tin selenide Sn2Se3 (Pnma), (010)-oriented surface, 4.0 Å slab by HSE03 → electron affinity 3.54 eV
strontium telluride SrTe (P6_3/mmc), (10-10)-oriented surface, 4.0 Å slab by DFT-PBEsol → electron affinity 2.88 eV; vs measured: SrTe (Fm-3m): electron affinity 2.4 eV (temperature dependence of conductivity and thermionic emission)
strontium rhenium oxide SrReO3 (C2/m), (100)-oriented surface, 12.3 Å slab by hybrid DFT (HSE06) → electron affinity 2.12 eV
gallium aluminum phosphide GaAl2P3 (C222_1), (110)-oriented surface, 15.5 Å slab by mBEEF → electron affinity 4.66 eV
indium manganese fluoride InMnF3 (Ama2), (010)-oriented surface, 13.5 Å slab by hybrid DFT (HSE06) (remark: not the ground state) → electron affinity 2.28 eV
LiRaAgAs2 (I-4m2), (100) surface, 9.2 Å film by MVS → electron affinity 2.51 eV
Nb2O3 (R-3), (0001) surface, 9.6 Å film by DFT-PBEsol → electron affinity 4.54 eV
Li2RaSiS4 (I-42m), (100) surface, 6.6 Å film by DFT-PBEsol → electron affinity 3.05 eV
Mo2SeTe3 (P2/m), sheet, 4 layers by MS-PBEl → electron affinity 4.05 eV
ordered BeSe0.5Te0.5 (I-42d), (110)-oriented surface, 9.5 Å slab by WC → electron affinity 2.02 eV
K4ZnSb2 (R-3m), (11-20) surface, 8.9 Å film by hybrid DFT (HSE06) → electron affinity 2.45 eV
TaOI2 (C2/m), sheet, 2 layers by DFT (LDA) → electron affinity 4.36 eV